Computed values

At the r2SCAN+rVV10 level, monoclinic silver iron indium sulfide Ag5Fe3In2S10 (space group Pm, No. 6) shows a magnetic moment per atom of 0.0 μ_B/atom.
According to r²SCAN, Fe2MnSb (space group Cmcm) has a largest atomic magnetic moment of 3.87 μ_B, a spontaneous magnetization of 0.00 T, an absolute DOS spin polarization at E_F of 0.0 % and an E(lowest non-FM order) − E(FM) of -18 meV per magnetic atom.
At the GW (G₀W₀@r2SCAN) level, M'-LuTaO4 (space group P2/c) shows a calculated energy band gap of 6.4 eV.
When Sb2O3 (Fd-3m) is measured, the optical gap is 4.0 eV (roughly, for indirect transitions, at an unstated temperature, by optical measurements). According to HSE, Sb2O3 (space group Cmc21) has a calculated energy band gap of 3.9 eV.
At the DD-r2SCANH with spin-orbit coupling level, rhombohedral Mg3 O6 Te1 (space group R-3, No. 148) shows a calculated energy band gap of 7.0 eV.
At the r²SCAN level, tetragonal magnesium copper arsenide MgCuAs (space group P4mm, No. 99) shows a calculated energy band gap of 0.0 eV.
According to r²SCAN, rhombohedral potassium tantalum molybdenum oxide KTaMoO6 (space group R3, No. 146) has a r2SCAN electronic dielectric constant of 3.44.
At the r²SCAN level, trigonal CsNaCa2Bi2 intermetallic (space group P-3m1, No. 164) shows a volume of 40 A^3/atom.
According to r2SCAN+rVV10, monoclinic Al1 I1 Se1 (space group P21/m, No. 11) has a volume of 32 A^3/atom.
At the HSE06+D3 level, Lu2Te3 (space group R-3m) shows a volume of 31 A^3/atom.
According to r²SCAN, tetragonal potassium barium copper oxide KBa2CuO4 (space group I4/mmm, No. 139) has a volume of 17 A^3/atom.
According to GGA-PBE, tetragonal potassium vanadium nickel arsenide KVNiAs2 (space group I-4m2, No. 119) has a heat of formation of -0.5 eV per atom.
According to r²SCAN, rhombohedral iron palladium fluoride FePdF6 (space group R-3, No. 148) has a heat of formation of -2.0 eV per atom.
According to r2SCAN+rVV10, tetragonal potassium manganese arsenide KMnAs (space group P4/nmm, No. 129) has a ρ of 3.86 g/cm³, an energy relative to the most stable decomposition products of -152 meV per atom and an atomisation energy per atom of 3.17 eV per atom.
According to PET-MAD, harmonic, on a structure that the potential relaxed and DFT didn't, orthorhombic cesium copper cadmium selenide Cs4Cu2Cd5Se8 (space group I222, No. 23) (element: Cu) has a lowest Γ-point optical phonon frequency from a machine-learned potential (negative if imaginary) of -19 cm-1, a maximum phonon frequency at Γ from a machine-learned interatomic potential (no NAC) of 198 cm-1, a MLIP-predicted frequency of the softest cell-doubling mode (negative for an unstable mode) of -19 cm-1, a largest imaginary phonon frequency from a machine-learning potential (given as negative, 0 if none) of -19 cm-1 and a maximum phonon frequency (machine-learning potential) of 199 cm-1.
According to HSE, triclinic C4 F2 O2 Tl1 (space group P-1, No. 2) has a calculated direct gap E_g^dir of 3.74 eV.
At the r²SCAN level, tetragonal strontium lanthanum titanium oxide SrLaTiO4 (space group P4/nmm, No. 129) shows a largest atomic magnetic moment of 0.36 μ_B, a spontaneous magnetization of 0.00 T, an absolute DOS spin polarization at E_F of 0.0 % and an E(lowest non-FM order) − E(FM) of -7 meV per magnetic atom.
At the HSE level, orthorhombic cesium silver phosphide Cs2AgP (space group Cmcm, No. 63) shows a heat of formation of -0.3 eV per atom.
At the HSEsol level, orthorhombic potassium tin bromide KSnBr3 (space group Pnma, No. 62) shows a magnetic moment per atom of 0.0 μ_B/atom.
At the r²SCAN level, MgIBr (space group I4122) shows a volume of 44 A^3/atom.
Experiment gives Sr2MnO4 (I4/mmm) a volume of 12.80 Å³/atom (diffraction). At the r2SCAN+rVV10 level, K2NiF4-type Sr2MnO4 shows a volume of 13 A^3/atom.
At the r²SCAN level, orthorhombic Ho2Hg intermetallic (space group Pnma, No. 62) (remark: 4f levels left out) shows a calculated energy band gap of 0.0 eV.
According to HSEsol, orthorhombic Br1 F1 Pb1 (space group Pnma, No. 62) has a calculated energy band gap of 4.1 eV.
At the GGA-PBE level, Ni5P (space group Cmcm) shows a magnetic moment per atom of 0.0 μ_B/atom.